Q: What does GGA-PBE give for W2Ag [Fmmm]?
A: The mean atomic volume is 17 A^3/atom.

Task: estimate the GGA-PBEsol result for tetragonal LuSi₂NbO₈ [#119].
Answer: mean atomic volume 11 A^3/atom

Q: What does CHGNet 0.3.0 (machine-learned potential) give for orthorhombic intermetallic MnCoNi₂ [#47] (uniaxial strain ε = +0.5% along [001])?
A: The mean atomic volume is 11 A^3/atom.

Q: What does GGA-PBEsol give for Fe2P [P-62m] (spins ferromagnetic)?
A: The mean atomic volume is 11 A^3/atom.
Measurements on Fe2P (P-62m) find a volume of 11.42 Å³/atom (85 K, diffraction).

Task: estimate the PET-OMAD-S (machine-learned potential) result for Mg2SnSiAs4 [I-4] (-2% biaxial strain in the (110) plane).
Answer: mean atomic volume 25 A^3/atom

Task: estimate the r²SCAN result for Hf3Nb2S10 [I4/mmm].
Answer: mean atomic volume 19 A^3/atom

Task: estimate the MACE-MPA-0 (machine-learned potential) result for Si2GeSn [P-4m2] (-2% uniaxial strain along [001]).
Answer: mean atomic volume 24 A^3/atom

Task: estimate the r²SCAN result for cubic Ga₃BAs₄ [#215].
Answer: mean atomic volume 20 A^3/atom

Task: estimate the GGA-PBEsol result for Ag6InPb [P4/mmm].
Answer: mean atomic volume 18 A^3/atom

Task: estimate the PET-OMat-S (machine-learned potential) result for cubic CoFe₂O₄ (cobalt iron oxide) [#227].
Answer: mean atomic volume 11 A^3/atom

Q: What does GGA-PBEsol give for 2H-SiGe?
A: The mean atomic volume is 21 A^3/atom.

Q: What does MACE-MPA-0+D3(BJ) (machine-learned potential) give for B2AsSb [R3m] (+2% uniaxial strain along [0001])?
A: The mean atomic volume is 16 A^3/atom.

Task: estimate the GGA-PBEsol result for CdZnSSe [P3m1].
Answer: mean atomic volume 23 A^3/atom

Task: estimate the SevenNet-l3i5 (machine-learned potential) result for PtAuCd2Ge2 [R-3m].
Answer: mean atomic volume 22 A^3/atom

Q: What does PET-MAD-S 1.6 (machine-learned potential) give for tetragonal SrTiO₃ (strontium titanium oxide) [#99]?
A: The mean atomic volume is 12 A^3/atom.
Measurements on SrTiO3 (Pm-3m) find a volume of 11.91 Å³/atom (diffraction).

Task: estimate the SevenNet-l3i5 (machine-learned potential) result for monoclinic Mg₃ZnS₄ (magnesium zinc sulfide) [#8].
Answer: mean atomic volume 22 A^3/atom

Task: estimate the GGA-PBEsol result for hexagonal HfSiC₂ [#186].
Answer: mean atomic volume 13 A^3/atom

Task: estimate the PBE+D3(BJ) result for In2SbBr [P-6m2].
Answer: mean atomic volume 41 A^3/atom

Q: What does PET-MAD-S 1.6 (machine-learned potential) give for Ge3Si5 [P3m1] (-0.5% biaxial strain in the (0001) plane)?
A: The mean atomic volume is 21 A^3/atom.

Q: What does rigid-ion Morse (force field) give for Al2ZrO5 [Cmcm] (+3% biaxial strain in the (001) plane)?
A: The mean atomic volume is 12 A^3/atom.

Task: estimate the rigid-ion Morse (force field) result for orthorhombic BaSrZr₂O₆ (barium strontium zirconium oxide) [#25] (remark: doubtful: the cell's symmetry or starting geometry may have kept it from a lower structure).
Answer: mean atomic volume 15 A^3/atom

Task: estimate the GGA-PBE result for Co3Al4 [Cm].
Answer: mean atomic volume 13 A^3/atom

Task: estimate the vdW-DF-cx result for wurtzite GaP [#186].
Answer: mean atomic volume 21 A^3/atom
In experiments on GaP (F-43m), the volume is 20.24 Å³/atom (diffraction).

Q: What does GGA-PBE give for hexagonal In [#194]?
A: The mean atomic volume is 28 A^3/atom.
Experimentally, In (I4/mmm) has a volume of 25.49 Å³/atom (diffraction).

Q: What does SevenNet-l3i5 (machine-learned potential) give for α-Ta₅Si₃ [#140] (ε_biax = +1% in the (001) plane)?
A: The mean atomic volume is 16 A^3/atom.
When unstrained Ta5Si3 (I4/mcm) is measured, the volume is 15.44 Å³/atom (diffraction).

Task: estimate the optB88-vdW result for orthorhombic BeZnO₂ (beryllium zinc oxide) [#31] (ε_biax = -2% in the (001) plane).
Answer: mean atomic volume 9 A^3/atom

Task: estimate the r²SCAN result for tetragonal WTaO₄ (tungsten tantalum oxide) [#113].
Answer: mean atomic volume 11 A^3/atom

Task: estimate the PBE+U result for Na2CaCo2F8 [R-3m].
Answer: mean atomic volume 15 A^3/atom

Q: What does MACE-MPA-0 (machine-learned potential) give for trigonal LiSbTe₂ [#164] (uniaxial strain ε = -2% along [0001])?
A: The mean atomic volume is 28 A^3/atom.

Q: What does MACE-MPA-0 (machine-learned potential) give for trigonal Cu₂InGaO₄ (copper indium gallium oxide) [#164] (ε_biax = +2.4% in the (0001) plane)?
A: The mean atomic volume is 13 A^3/atom.

Q: What does PET-MAD-S 1.6+D3(BJ) (machine-learned potential) give for wurtzite GaSb [P63mc] (+3.6% biaxial strain in the (0001) plane)?
A: The mean atomic volume is 30 A^3/atom.

Task: estimate the PBE+D3(BJ) result for cubic MgS (magnesium sulfide) [#216].
Answer: mean atomic volume 22 A^3/atom
When MgS (Fm-3m) is measured, the volume is 17.61 Å³/atom (diffraction).